HSE06+D3 predicts that tetragonal Bi₂SeSF₂ (P4/nmm) has an E_f of -1.30 eV atom⁻¹.

r²SCAN predicts that orthorhombic potassium tetrafluoroborate has a D_calc of 2.60 g/cm³, an energy above the lowest-energy combination of other phases of -279 meV atom⁻¹ and a cohesion energy of 5.01 eV atom⁻¹. In the lab, it shows a density of 2.5 g/cm³ (printed as relative density).

GGA-PBE gives Gd2NCl2F (P-4m2) a largest atomic magnetic moment of 6.77 μ_B, a magnetisation μ0M of 0.00 T and a FM stabilisation energy against the most favourable competing order of -5.4 meV per magnetic atom.

r²SCAN predicts that orthorhombic RbKNiP₂ (rubidium potassium nickel phosphide) (Cmcm) has a volume per atom of 25.2 Å^3/atom.

r²SCAN gives tetragonal Mn₄PdAg intermetallic (P4/mmm) a total magnetic moment per atom of 0.00 μ_B/atom.

r²SCAN+U+rVV10 predicts that rhombohedral Rb₂AgFeCl₆ (rubidium silver iron chloride) (R3m) has an E_f of -1.46 eV atom⁻¹.

r²SCAN gives rock salt holmium monotelluride a volume per atom of 28.5 Å^3/atom. Experimentally, HoTe (Fm-3m) has a volume of 27.67 Å³/atom (diffraction).

HSE06 gives trigonal Ba₅Nb₄O₁₅ (barium niobium oxide) (P3̄m1) a volume per atom of 14.3 Å^3/atom. Experiment gives it a volume of 14.28 Å³/atom (298 K, diffraction).

r²SCAN predicts that hexagonal SrAlSn intermetallic (P6̄m2) has a modulus of rigidity of 29 GPa and a Young's modulus E of 70 GPa.

r²SCAN gives Ba2AgSb (Fm-3m) a D_calc of 5.80 g/cm³, an energy above the lowest-energy combination of other phases of 56 meV atom⁻¹ and a cohesion energy of 3.24 eV atom⁻¹.

r²SCAN+U gives triclinic Cs₂NiFeO₄ (cesium nickel iron oxide) (P1̄) a total magnetic moment per atom of 0.00 μ_B/atom.

HSE06 gives tetragonal KCuMoS₄ (potassium copper molybdenum sulfide) (I4̄) a theoretical E_gap of 1.89 eV.

r²SCAN+D4 predicts that orthorhombic GeAsSe (P222₁) has an E_f of -0.20 eV atom⁻¹.

r²SCAN predicts that hexagonal AcAu₂ intermetallic (P6/mmm) has a total magnetic moment per atom of 0.00 μ_B/atom.

HSE06 predicts that HfSnS3 (Pnma) has a theoretical lowest direct bandgap of 1.67 eV.

DD-r²SCANH with spin-orbit coupling gives trigonal Cu₃ScS₃ (copper scandium sulfide) (P3̄1m) a theoretical E_gap of 1.81 eV. In the lab, Cu3ScS3 (trigonal, P-3) shows a band gap of 1.86 eV (thermal gap from conductivity).